Computed values

HISS run on SrTiPt2Ga (I-4m2, No. 119), -1.5% biaxial strain in the (001) plane finished: calculated energy gap = 0.00 eV
RS-DDH run on BiNbO4 (C2/c) finished: calculated energy gap = 3.83 eV; vs experiment: BiNbO4 (phase not stated): band gap 2.6 eV
GGA-PBEsol run on InAl2Sb3 (Pmn21, No. 31) finished: calculated energy gap = 0.65 eV
OFR2 run on ordered Ba0.5Sr0.5Ca2LaNi (I4/mmm, No. 139) finished: calculated energy gap = 0.00 eV
rev-vdW-DF2 run on Y2ScRh3Ni3In3 (Imm2, No. 44), +1% biaxial strain in the (010) plane, other dimensions held finished: calculated energy gap = 0.00 eV
HSE run on Sr6ZrO8 (Fm-3m, No. 225) finished: calculated energy gap = 5.30 eV
HISS run on Mg3GeSe4 (I-42m, No. 121), on the lattice of Mg3SnSe4 finished: calculated energy gap = 2.05 eV
ωB97X run on Ba2ScTaO6 (P4/mmm, No. 123) finished: calculated energy gap = 9.51 eV; vs experiment: Ba2ScTaO6 (Fm-3m): band gap 4.66 eV (powder, diffuse reflectance)
HSE run on AgCu2AlO4 (I-42m, No. 121) finished: calculated energy gap = 2.35 eV
DD-RSH-CAM run on NaH2N (P-421m, No. 113) finished: calculated energy gap = 6.12 eV
N12 run on MgNb2O5 (Cmcm), on the lattice of MgTi2O5 finished: calculated energy gap = 0.00 eV
HSE run on CdSc2O (R3m, No. 160), on the lattice of MgSc2O finished: calculated energy gap = 0.00 eV
optB88-vdW run on Cu2In2TeS3 (C2) finished: calculated energy gap = 0.19 eV
DD-r²SCANH run on boron monoselenide (R3m, No. 160), on the lattice of BS finished: calculated energy gap = 2.36 eV
MS-B86bl run on TaAl (P21/m) finished: calculated energy gap = 0.00 eV; vs experiment: TaAl (phase not stated): band gap 0 eV (metallic, no gap)
r²SCAN+SOC run on Ag2AuIn (P4/mmm, No. 123) finished: calculated energy gap = 0.00 eV
HSE run on Ca3GaO (Pm-3m), +1.6% biaxial strain in the (001) plane, other dimensions held finished: calculated energy gap = 0.00 eV
evGW0@r²SCAN run on ordered Mg0.4Zn0.6S0.8Te0.2 (R3m, No. 160) finished: calculated energy gap = 1.86 eV
MS1 run on thortveitite-type scandium disilicate, +1.2% biaxial strain in the (001) plane finished: calculated energy gap = 4.92 eV
r²SCAN run on RhIn6 (P4/mmm, No. 123), on the lattice of NiIn6 finished: calculated energy gap = 0.00 eV
evGW0@r²SCAN run on InMnGaF6 (P312), +1.5% biaxial strain in the (0001) plane finished: calculated energy gap = 6.85 eV
HISS run on Ca6S5Se (C2/m, No. 12), at 6 GPa finished: calculated energy gap = 3.57 eV
vdW-DF3-opt1 run on ordered Sn0.5Ge3.5C (I-4m2, No. 119), +2% biaxial strain in the (100) plane finished: calculated energy gap = 0.00 eV
HSEsol run on ZnPt5P (P4/mmm, No. 123) finished: calculated energy gap = 0.00 eV